crystal	space group	case	theory	remark	result	experiment
Mo2 O8 Zr1	-	2D sheet, biaxially strained in plane by +1%	DFT-LDA	-	strain energy 1.439 meV per atom; average in-plane stress σ<sub>2D</sub> (+ tensile, − compressive) 0.839 N/m	-
Ir1 Ni4 Pt3 Si8	Pm, monoclinic	-	SevenNet-0 (machine-learned potential)	-	VRH shear modulus G 34.72 GPa; E<sub>VRH</sub> 96.31 GPa; Hill-averaged Poisson ratio 0.387; longitudinal sound velocity v<sub>l</sub> (polycrystalline) 4.509 km/s; isotropic aggregate V<sub>S</sub> 1.935 km/s; elastic-constant Debye temperature T<sub>D</sub> 271.1 K	-
MgZnO2	P-6m2	-	MACE-MPA-0 (machine-learned potential)	-	E<sub>form</sub> -2.1 eV/atom	-
Bi1 Li1 O2	P4mm, tetragonal	+1.5% biaxial strain parallel to (100)	vdW-DF2	-	mean atomic volume 16 Å^3/atom	unstrained Bi1 Li1 O2 (Ibam): volume 14.51 Å³/atom (diffraction)
alpha-PbO2-type GeO<sub>2</sub>	-	-	GGA-PBEsol	doubtful	E<sub>form</sub> -1.8 eV/atom	GeO2 (phase not stated): formation enthalpy -537.5 kJ/mol (298 K)
Mn2CuTa2O8	P-1	-	PBE+U	-	largest atomic spin magnetic moment 4.580 μ_B	-
Ba3 S5 Sn1	I4/mcm, tetragonal	(001)-plane biaxial strain: +3%, cell clamped out of plane	PET-OMAD-S+D3(BJ) (machine-learned potential)	-	strain energy 12.15 meV per atom; direction-averaged in-plane stress σ<sub>ip</sub> (positive for tension) 2.268 GPa	-
Pb3 S1 Se2	C2/m, monoclinic	+3.6% biaxial strain parallel to (001)	r2SCAN+rVV10	-	strain energy 16.50 meV per atom; direction-averaged in-plane stress σ<sub>ip</sub> (positive for tension) 2.536 GPa	-
Hf3ZrO8	P-42m	-	GGA-PBEsol	-	mean atomic volume 11 Å^3/atom	-
GaAl5As6	Pmm2	-	GGA-PBEsol	-	ε(0) 12	-
zinc-blende InP	F-43m	+1.2% shear strain between [110] and [001]	GGA-PBE	-	strain energy 0.497 meV per atom; shearing stress 0.500 GPa	-
As1 Se3 Sn1	-	2D sheet, uniaxial strain of +4.8% in the sheet plane, transverse to the shortest primitive vector	GGA-PBEsol	-	ionization potential 5.2 eV	-
Bi1 Sb1 Te3	R3m, rhombohedral	-	SevenNet-l3i5+D3(BJ) (machine-learned potential)	-	incompressibility 37 GPa	-
Cl1 Mn2 N1	P3m1, trigonal	(11-20)-layered antiferromagnetic order	GGA-PBEsol	-	DOS within ~0.2 eV of E<sub>F</sub> 0.384 states/eV per atom; largest atomic spin magnetic moment 2.802 μ_B; total energy relative to the ferromagnetically initialized calculation -7.15 meV per Mn atom	-
Co6 Ta1 W1	P-6m2, hexagonal	-2% uniaxial deformation along [0001]	PET-OMat-S (machine-learned potential)	-	strain energy 5.906 meV per atom; σ<sub>uniaxial</sub> (tensile > 0) -8.234 GPa	-
Al1 B1 Sb2	R3m, rhombohedral	under 3 GPa pressure	GGA-PBEsol	-	computed bandgap energy 0.0 eV	-